Computed values

Calculations on ordered Nb0.75Ta0.25N (#187) with DFT (PBEsol) yield a lowest optical phonon at the zone centre (negative if imaginary) of 110.8 cm⁻¹, a resistivity from phonons at 300 K (in the basal plane) of 17.91 μΩ cm, a resistivity from phonons at 300 K (along c) of 14.83 μΩ cm, an electron-phonon coupling constant λ of 0.191 and an electrons' mean free path at 300 K of 14.50 nm.
Calculations on LaAuGe (#186) (-0.75% biaxial strain in the (0001) plane) with DFT-LDA yield a volume of 22.4 Å³/atom. Measurements on unstrained LaAuGe (P63mc) find a volume of 23.45 Å³/atom (diffraction).